GGA-PBEsol run on CdNa₂Cl₄ in Cmmm, orthorhombic finished: calculated minimum direct energy gap = 3.934 eV
PET-MAD-S 1.6 (machine-learned potential) run on ordered Cd₀.₅Zn₀.₅SiAs₂ in I4̄, tetragonal, under biaxial strain of +1% in the (100) plane finished: lowest optical phonon frequency at Γ (imaginary shown as negative) = 64.38 cm⁻¹
HSE run on SnGeSi in Imm2, orthorhombic (remark: doubtful: it relaxed to a cell whose proportions differ from the given one's by over 8%) finished: volume = 20.2 Å^3/atom
PET-OMat-S (machine-learned potential) run on NiFe₂ in Fd3̄m, cubic (remark: without LO-TO splitting) finished: ω_max(Γ) = 410 cm⁻¹
GGA-PBEsol run on ordered Cd₀.₇₅Hg₀.₂₅Se₀.₂₅S₀.₅Te₀.₂₅ in Cm, monoclinic finished: formation energy per atom = -0.45 eV/atom
GGA-PBEsol run on AlZr₆Mg in P4/mmm, tetragonal (remark: doubtful) finished: electrical resistivity at 300 K = 70.7 μΩ cm
GGA-PBEsol run on PdCoTi₄ in Cmmm, orthorhombic finished: lowest optical phonon frequency at Γ (imaginary shown as negative) = 119.2 cm⁻¹
GGA-PBEsol run on Hg₃BeTe₄ in P4̄3m, cubic (remark: without LO-TO splitting) finished: ω_max(Γ) = 403 cm⁻¹
HSE run on Ta4Cr3 in P6/mmm, +3.6% uniaxial strain along [0001], other dimensions held finished: lowest optical phonon frequency at Γ (imaginary shown as negative) = 92.50 cm⁻¹
HSE06+D3 run on CdPSeO₂ in C2/m, monoclinic finished: calculated minimum direct energy gap = 3.341 eV
WC run on α-Ta, uniaxial strain ε = +2.4% along [111] finished: average DOS within approximately ±0.2 eV of the Fermi level = 1.408 states/eV per atom, ⟨v_F⟩ = 5.729 10⁵ m/s, orientationally averaged unscreened plasma frequency = 8.809 eV, intraband plasma energy for polarisation parallel to the basal plane = 8.801 eV, c-axis unscreened plasma energy = 8.825 eV, mean ρ_0 × λ over crystal directions = 4.216 10⁻¹⁶ Ω m² [experiment: unstrained Ta (Im-3m): plasma energy 7.2 eV (295 K, Drude fit), plasma energy 6.2 eV]
MS0 run on Sn₂Ni₂BaO₇ in I4/mmm, tetragonal (remark: not the ground state) finished: total magnetic moment per atom = 0.33 μ_B/atom